Compound, Space group, System, Functional, Result, experimental value
TiPdGe, F-43m, -, r2SCAN, crystallographic density D_x 7.260 g cm⁻³; mean nearest-neighbor separation 2.564 Å; unit cell dimension a 5.921 Å; minimum distance from Pd to any other atom 2.564 Å, -
HgCdSeTe, Pmn21, -, r2SCAN, "crystallographic density D_x 6.712 g cm⁻³; mean nearest-neighbor separation 2.716 Å; unit cell dimension a 4.502 Å; cell parameter along the b axis 8.991 Å; unit cell dimension c 6.352 Å; ⟨d_NN⟩ (Cd site, 4-fold coordination) 2.721 Å", -
ZrAgSn, P-62m, -, r2SCAN, "crystallographic density D_x 8.492 g cm⁻³; mean nearest-neighbor separation 2.841 Å; unit cell dimension a 8.066 Å; unit cell dimension c 3.309 Å; ⟨d_NN⟩ (Sn site, 12-fold coordination) 3.100 Å", -
Al2Te5, C2/m, -, PBEsol, "crystallographic density D_x 5.468 g cm⁻³; mean nearest-neighbor separation 2.766 Å; unit cell dimension a 10.82 Å; cell parameter along the b axis 7.854 Å; interaxial angle β in the conventional cell 107.7 degrees; ⟨d_NN⟩ (Al site, 9-fold coordination) 3.359 Å", "a = 13.593, b = 4.153, c = 9.839 Å (cell quoted from ICSD 78941, on the paper's own axes)"
HgGaTe2, I4/mcm, -, r2SCAN, "crystallographic density D_x 7.444 g cm⁻³; mean nearest-neighbor separation 2.841 Å; unit cell dimension a 8.291 Å; unit cell dimension c 6.822 Å; ⟨d_NN⟩ (Hg site, 10-fold coordination) 3.489 Å", HgGaTe2 (tetragonal): density = 7.3 g/cm³
Y2Zr2O7 pyrochlore, -, +1.2% [001] uniaxial strain, HSE06, crystallographic density D_x 5.432 g cm⁻³; mean nearest-neighbor separation 2.131 Å; distance from yttrium to the closest atom in its first coordination shell 2.272 Å; longest Y–neighbour distance in the first coordination sphere 2.507 Å; average lateral strain -0.289 %, -
Ir3CuAl4, I4/mmm, I4/mmm order with 42% unlike pairs, r2SCAN, crystallographic density D_x 11.64 g cm⁻³; mean nearest-neighbor separation 2.576 Å; unit cell dimension a 4.215 Å; unit cell dimension c 24.02 Å, -
Eu2CuH6, P-3m1, -, PBEsol, "crystallographic density D_x 7.126 g cm⁻³; mean nearest-neighbor separation 1.910 Å; unit cell dimension a 4.993 Å; unit cell dimension c 4.031 Å; ⟨d_NN⟩ (Cu site, 6-fold coordination) 1.766 Å", -